First-principles data

We ran MS1 on tetragonal AuNi6Pt (P4/mmm) (under biaxial strain of -2.25% in the (001) plane) and found that its near-Fermi-level density of states (DOS, window half-width ≈ 0.2 eV) is 1.087 states/eV per atom, its spin polarisation of the electronic states near the Fermi level is -68.82 % and its maximum atom-resolved spin moment is 0.831 μB.
We ran GGA-PBEsol on trigonal ordered Cd0.5Zn0.5S0.25Se0.75 (P3m1) and found that its Debye temperature derived from elastic moduli is 224.6 K.
We ran r²SCAN on rhombohedral Pb4Se2Sn3Te5 (R3m) (remark: doubtful: the cell may not be fully relaxed) and found that its average nearest-neighbor distance is 3.148 angstrom, its minimum first-shell distance around Sn is 3.032 angstrom and its longest Sn–neighbour distance in the first coordination sphere is 3.213 angstrom.
We ran TASK on tetragonal AuH6LiRb2 (I4/mmm) and found that its theoretical minimum direct band gap is 3.845 eV.
When TiMnCo4Sn2 (P4/nmm) is calculated with GGA-PBEsol, the cell parameter a is 4.217 angstrom, the lattice constant c is 11.89 angstrom, the crystallographic density D_x is 9.043 g/cc and the average nearest-neighbor distance is 2.570 angstrom.
When tetragonal Cs3F6Ga (I4/mmm) is calculated with GGA-PBEsol, the average volume per atom is 20.8 Å^3/atom. Experiment gives Cs3F6Ga (Fm-3m) a volume of 21.08 Å³/atom (diffraction).
We ran PET-OMAD-S (machine-learned potential) on Li2HgBr4 (I-4) and found that its total-energy difference E − E(ordered I-42m) is 0.126 meV atom⁻¹.
We ran PBEsol+DMFT on monoclinic CCr2Si2Y2 (C2/m) and found that its largest long-lived d-shell local moment in the paramagnetic state is 0.269 μB, its largest equal-time local magnetic moment of any d shell is 1.986 μB and its quasiparticle mass renormalization is 1.259.
We ran PBEsol+D3(BJ) on rhombohedral COSe (R3m) and found that its K_0 is 11 GPa.
When orthorhombic CaN2Ti (Pmmn) is calculated with GGA-PBEsol, the average volume per atom is 13.1 Å^3/atom. Experiment gives it a volume of 13.41 Å³/atom (293 K, diffraction).
We ran GGA-PBEsol on Ir2Ga2Sn (P-3m1) and found that its lowest q = 0 optical phonon frequency ν_opt (minus sign if imaginary) is 85.62 cm^-1.
When orthorhombic Ni4Sn4Y3 (Immm) is calculated with r²SCAN, the average volume per atom is 19.6 Å^3/atom.
When trigonal ordered Mg0.25Cd0.75Se0.25Te0.75 (P3m1) (under biaxial strain of -2.4% in the (0001) plane) is calculated with r²SCAN, the median optical transition energy is 5.045 eV, the strain energy is 9.364 meV atom⁻¹ and the average of the two in-plane principal stresses (tension taken as positive) is -1.818 GPa.
When BaOsN3 (Pmc21) is calculated with PET-OMat-S (machine-learned potential), the E_form is -0.26 eV per atom.
We ran MACE-MPA-0 (machine-learned potential) on trigonal NbV5 (P-3m1) and found that its E_form is 0.03 eV per atom.
When tetragonal Al10CuNi8Rh (I4/mmm) (under biaxial strain of +4.5% in the (001) plane) is calculated with PET-OMat-S (machine-learned potential), the average volume per atom is 12.7 Å^3/atom.